Calculated properties

1. tetragonal Cu2CaO4 [I4_1/a, no. 88], -4.5% biaxial strain in the (001) plane, other dimensions held: DFT (PBEsol) calculated Eg (direct) 0.897 eV
2. trigonal PdCs2C2 [P-3m1, no. 164]: DFT (PBEsol) (remark: without LO-TO splitting) highest phonon wavenumber at q = 0 (without LO–TO splitting) 1824 1/cm; vs expt.: highest zone-centre phonon 1841 cm⁻¹ (powder, Raman)
3. cubic Li2Mg [Fd-3m, no. 227], +2% biaxial strain in the (001) plane: SevenNet-0 (machine-learned potential) ΔE vs. the undeformed cell 1.740 meV atom⁻¹, mean in-plane stress (negative in compression) 0.657 GPa
4. Cu3Au-type Nb3Si: DFT (PBE) min. optical phonon freq. at Γ (imag. as negative) 201.1 1/cm